DFT results

Experiment gives SrAuBi (P63/mmc) a volume of 28.80 Å³/atom (diffraction). Within PET-MAD-S 1.6 (machine-learned potential), SrAuBi (space group P-6m2) is found to have a V/N of 30.3 Å³/atom.